Calculated properties

Al2GaInO6 (No. 146), -3.6% (0001) biaxial strain, out-of-plane dimension fixed by DFT (LDA) -> directionally averaged hole effective mass (harmonic mean) 2.559 mₑ, E(ε) − E(0) 51.06 meV per atom, average in-plane normal stress (+ tensile, − compressive) -25.48 GPa
CoFe3B4 (No. 6), -2.4% strain applied along the [010] axis by DFT-PBEsol -> magnetization M 0.42 μ_B/atom
AlGaIn2O6 (No. 146), (10-10) in-plane biaxial strain of +1.5% by DFT-PBEsol -> atomic volume 11.1 A^3/atom
NaBiO2 (P63/mmc) by DFT-r2SCAN -> theoretical band gap 0.56 eV
Mo2WN3 (No. 194), (0001) in-plane biaxial strain of -0.8% by PET-OMat-S (machine-learned potential) -> E(ε) − E(0) 2.678 meV per atom, average in-plane normal stress (+ tensile, − compressive) -5.413 GPa
Mo2S3Se, sheet, +0.5% biaxial strain in its plane by PET-MAD-S 1.6 (machine-learned potential) -> E(ε) − E(0) 0.728 meV per atom, mean in-plane 2D stress (positive = tensile) 0.768 N/m
Al2Ga5InSe8 (No. 156), +3% (0001) biaxial strain, out-of-plane dimension fixed by DFT (LDA) -> theoretical E_g^dir 0.273 eV
HgAg6Cl8 (Fm-3m) by revTPSS -> theoretical band gap 0.94 eV
CdPb3Se4 (No. 12), (100) in-plane biaxial strain of -1.5% by DFT-r2SCAN -> atomic volume 27.4 A^3/atom
CoNiAs2 (P-3m1), -1.6% uniaxial strain along [11-20] by DFT-PBE -> atomic volume 14.1 A^3/atom
CdHgZnSe3 (P3m1) by DFT-r2SCAN -> lowest optical-branch frequency at the BZ center (negative for an imaginary mode) 23.23 cm-1
ZrNbF6 (Fm-3m), +1.5% biaxial strain in the (001) plane by DFT-PBEsol -> ρ 3.444 g cm⁻³, nearest-neighbor distance averaged over all atoms 2.069 Å, shortest Zr–X distance (X in the first shell) 2.052 Å, distance from zirconium to the furthest atom in its first coordination sphere 2.084 Å, lattice strain perpendicular to the (001) planes -0.229 %
LaAu3GaAl (P2/m) by DFT-PBE -> theoretical band gap 0.00 eV
InGaSe2 (Cm) by r2SCAN+rVV10 (remark: doubtful: it includes the strain energy of another functional's geometry) -> ΔH_f -0.64 eV atom⁻¹
TiWO4 (No. 47), (100) in-plane biaxial strain of +1.5% by vdW-DF2 -> density of states within about 0.4 eV of the Fermi energy 0.513 states/eV per atom, E(ε) − E(0) 5.306 meV per atom, average in-plane normal stress (+ tensile, − compressive) 4.945 GPa
RuZrSr2O6 (No. 123) by LAK (remark: not the ground state) -> density of states within about 0.2 eV of the Fermi energy 0.190 states/eV per atom, electron spin polarization in an energy window around E_F -89.57 %
AgLiS (Cmcm) by DFT (LDA) -> directionally averaged hole effective mass (harmonic mean) 0.868 mₑ, isotropic shear modulus μ (Hill approximation) 9.62 GPa, Hill-averaged Young's modulus 25.55 GPa, isotropic Poisson ratio (VRH) 0.328, polycrystalline longitudinal elastic wave velocity v_l 2.808 km s⁻¹
In2NbTaSe4 (No. 187), at p = 4.5 GPa by DFT-PBEsol -> density of states within about 0.4 eV of the Fermi energy 0.337 states/eV per atom
AlY3O6 (No. 8) by MACE-MPA-0 (machine-learned potential) -> incompressibility 76 GPa
rock-salt SrS (No. 225) by DFT-PBE -> isotropic Poisson ratio (VRH) 0.229, polycrystalline longitudinal elastic wave velocity v_l 5.072 km s⁻¹, polycrystalline transverse sound velocity 3.007 km s⁻¹, Debye characteristic temperature from elastic data 327.0 K
PdCoFeMn (No. 38) by DFT-PBEsol -> density of states within about 0.2 eV of the Fermi energy 0.864 states/eV per atom, electron spin polarization in an energy window around E_F -61.59 %, largest on-site spin moment 3.663 μ_B
VTa (No. 65) by DFT-PBE -> atomic volume 16.1 A^3/atom
CuAlTi2O6 (R3) by DFT-r2SCAN (remark: doubtful) -> directionally averaged hole effective mass (harmonic mean) 5.115 mₑ
Zn2NCl (No. 156) by DFT-HSE06 -> theoretical band gap 1.13 eV [experimental value: Zn2NCl (Pna21): band gap = 3.21 eV]